{"formula": "rhombohedral Ag", "sg": "R-3m", "xc": "SCC-DFTB (tight binding)", "mean density of states in a window of roughly ±0.2 eV centred on EF [states/eV per atom]": 0.349, "average band velocity magnitude at EF [10⁵ m/s]": 10.95}
{"formula": "orthorhombic NbW2TiC4", "sg": "Pmm2", "case": "at 15 GPa", "xc": "PBE", "mean density of states in a window of roughly ±0.2 eV centred on EF [states/eV per atom]": 0.602}
{"formula": "hexagonal CuBa", "sg": "P6_3/mmc", "case": "+2.4% biaxial strain in the (11-20) plane", "xc": "PBE", "mean density of states in a window of roughly ±0.2 eV centred on EF [states/eV per atom]": 0.685, "energy relative to the unstrained structure [meV per atom]": 4.211, "mean biaxial stress (tension positive) [GPa]": 0.758}
{"formula": "tetragonal Bi2Th", "sg": "P4/nmm", "xc": "LAK", "remark": "doubtful", "mean density of states in a window of roughly ±0.2 eV centred on EF [states/eV per atom]": 0.384}
{"formula": "tetragonal Ge3C", "sg": "P-4m2", "xc": "r2SCAN", "remark": "doubtful", "mean density of states in a window of roughly ±0.2 eV centred on EF [states/eV per atom]": 0.055}
{"formula": "MgSiSb2", "sg": "R3m", "xc": "SCAN", "mean density of states in a window of roughly ±0.2 eV centred on EF [states/eV per atom]": 0.294, "average band velocity magnitude at EF [10⁵ m/s]": 3.675}
{"formula": "Zr2AlS3", "sg": "P-3m1", "case": "at 0.5 GPa", "xc": "PBEsol", "mean density of states in a window of roughly ±0.2 eV centred on EF [states/eV per atom]": 0.332}
{"formula": "Ni3P", "sg": "P63/mmc", "xc": "PBEsol", "mean density of states in a window of roughly ±0.2 eV centred on EF [states/eV per atom]": 0.820}
{"formula": "orthorhombic NbMo2TiSi4", "sg": "Pmm2", "xc": "r2SCAN", "mean density of states in a window of roughly ±0.2 eV centred on EF [states/eV per atom]": 0.476}
{"formula": "Ni", "sg": "Fm-3m", "measured": "shear modulus = 78 GPa (approximate value), Young's modulus = 210 GPa (fcc), C11 = 246.5 GPa (fcc)", "xc": "AM05", "mean density of states in a window of roughly ±0.2 eV centred on EF [states/eV per atom]": 1.625, "average band velocity magnitude at EF [10⁵ m/s]": 2.950, "spin polarization around the Fermi energy [%]": -79.33, "G_VRH [GPa]": 115.3, "VRH Young's modulus [GPa]": 297.3, "elastic constant C11 [GPa]": 329.5}
{"formula": "monoclinic MoW4C5", "sg": "Cm", "case": "-1% uniaxial strain along [010]", "xc": "LDA", "mean density of states in a window of roughly ±0.2 eV centred on EF [states/eV per atom]": 0.164}
{"formula": "hexagonal Cr2SbTe", "sg": "P-6m2", "case": "+2.4% biaxial strain in the (0001) plane, other dimensions held", "xc": "LDA", "mean density of states in a window of roughly ±0.2 eV centred on EF [states/eV per atom]": 0.616, "average band velocity magnitude at EF [10⁵ m/s]": 3.293, "spin polarization around the Fermi energy [%]": 44.39, "maximum local spin moment [μB]": 3.281}
{"formula": "Pt3SSe5", "sg": "R3", "case": "+3% biaxial strain in the (0001) plane", "xc": "r²SCAN+rVV10", "remark": "doubtful", "mean density of states in a window of roughly ±0.2 eV centred on EF [states/eV per atom]": 0.183}
{"formula": "cubic BeLa", "sg": "Pm-3m", "xc": "r2SCAN", "mean density of states in a window of roughly ±0.2 eV centred on EF [states/eV per atom]": 0.861, "average band velocity magnitude at EF [10⁵ m/s]": 4.627}
{"formula": "Nb", "sg": "Im-3m", "case": "-0.75% biaxial strain in the (001) plane", "xc": "WC", "mean density of states in a window of roughly ±0.2 eV centred on EF [states/eV per atom]": 1.463, "average band velocity magnitude at EF [10⁵ m/s]": 5.778}
{"formula": "rock salt NbN", "xc": "PBE", "mean density of states in a window of roughly ±0.2 eV centred on EF [states/eV per atom]": 0.504}
{"formula": "WFe2Al", "sg": "Fm-3m", "xc": "WC", "remark": "not the ground state", "mean density of states in a window of roughly ±0.2 eV centred on EF [states/eV per atom]": 0.804, "average band velocity magnitude at EF [10⁵ m/s]": 1.850, "spin polarization around the Fermi energy [%]": 88.78, "maximum local spin moment [μB]": 0.522}
{"formula": "trigonal VTiI6", "sg": "P-31m", "case": "-0.5% uniaxial strain along [0001]", "xc": "LDA", "mean density of states in a window of roughly ±0.2 eV centred on EF [states/eV per atom]": 0.750, "spin polarization around the Fermi energy [%]": 65.22, "maximum local spin moment [μB]": 1.952}
{"formula": "monoclinic FeKSe2", "sg": "C2/c", "case": "-1.5% biaxial strain in the (001) plane", "measured": "unstrained FeKSe2 (C2/c): ordered moment = 3 μB (powder, for Fe, neutron diffraction)", "xc": "PBE", "remark": "not the ground state", "mean density of states in a window of roughly ±0.2 eV centred on EF [states/eV per atom]": 0.435, "spin polarization around the Fermi energy [%]": 46.07, "maximum local spin moment [μB]": 2.448, "energy relative to the unstrained structure [meV per atom]": 1.496, "mean biaxial stress (tension positive) [GPa]": -0.529}
{"formula": "cubic Co", "sg": "Im-3m", "measured": "Co (Im-3m): ordered moment = 1.7 μB (film, for Co)", "xc": "r2SCAN", "mean density of states in a window of roughly ±0.2 eV centred on EF [states/eV per atom]": 0.946, "average band velocity magnitude at EF [10⁵ m/s]": 4.958, "spin polarization around the Fermi energy [%]": -72.04, "maximum local spin moment [μB]": 2.064}
{"formula": "tetragonal VTi", "sg": "I4_1/amd", "xc": "PBE", "mean density of states in a window of roughly ±0.2 eV centred on EF [states/eV per atom]": 1.952}
{"formula": "orthorhombic Hf2NbZrSi4", "sg": "Pmmm", "xc": "PBE", "mean density of states in a window of roughly ±0.2 eV centred on EF [states/eV per atom]": 0.482}
{"formula": "hexagonal WP", "sg": "P-6m2", "xc": "PBE", "mean density of states in a window of roughly ±0.2 eV centred on EF [states/eV per atom]": 0.380, "average band velocity magnitude at EF [10⁵ m/s]": 6.839}
{"formula": "tetragonal SnIn2Cu2Sb", "sg": "P-4m2", "xc": "RPBE", "mean density of states in a window of roughly ±0.2 eV centred on EF [states/eV per atom]": 0.368}
{"formula": "hexagonal Ni2HfSb", "sg": "P6_3/mmc", "case": "+3% biaxial strain in the (11-20) plane", "xc": "PBE", "mean density of states in a window of roughly ±0.2 eV centred on EF [states/eV per atom]": 0.678, "energy relative to the unstrained structure [meV per atom]": 15.45, "mean biaxial stress (tension positive) [GPa]": 4.790}
{"formula": "hexagonal CuNi", "sg": "P-6m2", "xc": "LDA", "remark": "doubtful", "mean density of states in a window of roughly ±0.2 eV centred on EF [states/eV per atom]": 1.258}
{"formula": "monoclinic Cr4KCsAs4", "sg": "C2/m", "case": "at 1 GPa", "xc": "LDA", "mean density of states in a window of roughly ±0.2 eV centred on EF [states/eV per atom]": 0.330}
{"formula": "hexagonal NiSe", "sg": "P6_3/mmc", "case": "+2% biaxial strain in the (11-20) plane", "xc": "vdW-DF-cx", "mean density of states in a window of roughly ±0.2 eV centred on EF [states/eV per atom]": 0.664, "energy relative to the unstrained structure [meV per atom]": 4.425, "mean biaxial stress (tension positive) [GPa]": 2.429}
{"formula": "orthorhombic In3GaSbBi3", "sg": "Pmm2", "case": "+0.5% uniaxial strain along [100]", "xc": "vdW-DF-C09", "remark": "doubtful", "mean density of states in a window of roughly ±0.2 eV centred on EF [states/eV per atom]": 0.317}
{"formula": "tetragonal Nb2ZrHf2N5", "sg": "I4mm", "case": "+1.6% biaxial strain in the (100) plane, other dimensions held", "xc": "PBE", "mean density of states in a window of roughly ±0.2 eV centred on EF [states/eV per atom]": 0.370, "mean biaxial stress (tension positive) [GPa]": 9.490}
{"formula": "rhombohedral ZnCuO2", "sg": "R3m", "xc": "PBEsol", "mean density of states in a window of roughly ±0.2 eV centred on EF [states/eV per atom]": 0.677}
{"formula": "orthorhombic MoTi3CN", "sg": "Imm2", "xc": "r2SCAN", "mean density of states in a window of roughly ±0.2 eV centred on EF [states/eV per atom]": 0.448}